Computed values

| compound | symmetry | theory | remark | net magnetic moment μ [μB/atom] | experiment |
|---|---|---|---|---|---|
| BaAu2Si2 (barium gold silicide) | I4/mmm, tetragonal | PBEsol | - | 0.00 | - |
| Ti3Ag3O | P4/mmm | r2SCAN | - | 0.00 | - |
| AgCrSe2 (silver chromium selenide) | R-3m, rhombohedral | r2SCAN | - | 0.00 | AgCrSe2 (hexagonal delafossite-type, polar R3m): saturation moment per atom 0.7 μB (single crystal, in a saturating field, pulsed-field magnetization) |
| Sc-Ir-Al compound ScIr2Al | Fm-3m, cubic | PBEsol | - | 0.00 | - |
| Tb2FeN3 (terbium iron nitride) | Immm, orthorhombic | r2SCAN | 4f moments left out | 0.00 | - |
| Na-Mg-Rh-Pd compound NaMg2RhPd2 | P4/mmm, tetragonal | PBEsol | - | 0.00 | - |
| KGeBrF2 | P2_1/m, monoclinic | r2SCAN | - | 0.00 | - |
| Fe2N (iron nitride) | Pnnm, orthorhombic | r2SCAN | - | 0.00 | Fe2N (ζ, Pbcn): saturation moment per atom 0.033 μB (0 K) |
| Pt-Ga-Al compound Pt4Ga3Al | R3, rhombohedral | r2SCAN | - | 0.00 | - |
| AuAlO2 (gold aluminum oxide) | R-3m, rhombohedral | vdW-DF-cx | - | 0.00 | - |
| RbTl3(TeO3)2 | P2_1, monoclinic | r2SCAN+rVV10 | - | 0.00 | - |
| Ni5Be3Si4 (nickel beryllium silicide) | R-3m, rhombohedral | r2SCAN | - | 0.00 | - |